{"compound": "Hf6NO", "space_group": "P-31c", "method": "r2SCAN meta-GGA", "lattice parameter a [Å]": 5.563, "cell parameter along the c axis [Å]": 10.29}
{"compound": "Si5GeSn4", "space_group": "I-4m2", "system": "B substituting for Si (site 3 of 3), 1 in 15", "method": "r2SCAN meta-GGA", "lattice parameter a [Å]": 4.145, "cell parameter along the c axis [Å]": 29.49, "mean dopant-site bond length (CN = 4) [Å]": 2.253, "change in average atomic volume [%]": -2.603}
{"compound": "tetragonal Ag3Al5", "space_group": "P-4m2", "system": "Zn substitutional on Ag (Zn_{Ag}) (next to 4 Ag and 8 Al), on 1 of 12 sublattice sites", "method": "r2SCAN meta-GGA", "lattice parameter a [Å]": 4.033, "cell parameter along the c axis [Å]": 8.098, "mean dopant-site bond length (CN = 12) [Å]": 2.840, "change in average atomic volume [%]": -0.338}
{"compound": "Ba4B2N4O", "space_group": "Cmce", "system": "Al substituting for B, 1 in 8", "method": "HSE06 hybrid DFT", "lattice parameter a [Å]": 16.00, "b lattice parameter [Å]": 7.317, "cell parameter along the c axis [Å]": 7.352, "mean dopant-site bond length (CN = 2) [Å]": 1.707, "change in average atomic volume [%]": 2.407}
{"compound": "orthorhombic Fe2P", "space_group": "Pnma", "method": "GGA-PBEsol", "lattice parameter a [Å]": 5.508, "b lattice parameter [Å]": 3.529, "cell parameter along the c axis [Å]": 6.432, "ρ [g/cc]": 7.581, "avg. NN distance rNN [Å]": 2.162, "minimum atomic pair distance r_min [Å]": 2.124, "observed": "a = 5.791, b = 3.552, c = 6.656 Å (powder XRD, on the paper's own axes), density 6.86 g/cm³ (allabogdanite)"}
{"compound": "ReFeP", "system": "(010) slab, roughly 8 angstroms thick", "method": "GGA-PBEsol", "lattice parameter a [Å]": 5.695, "b lattice parameter [Å]": 6.514, "avg. NN distance rNN [Å]": 2.236, "thickness d from the bottommost to the topmost atom [Å]": 5.782}
{"compound": "orthorhombic Y2Pt4NiGa3", "space_group": "C222", "system": "Cd substitutional on Ga (Cd_{Ga}) (8-fold site), on 1 of 9 sublattice sites", "method": "r2SCAN meta-GGA", "lattice parameter a [Å]": 5.674, "b lattice parameter [Å]": 5.690, "cell parameter along the c axis [Å]": 11.13, "mean dopant-site bond length (CN = 8) [Å]": 2.763, "change in average atomic volume [%]": 0.975}
{"compound": "rhombohedral La2Ru3Fe", "space_group": "R-3m", "method": "GGA-PBEsol", "lattice parameter a [Å]": 5.458, "cell parameter along the c axis [Å]": 12.44}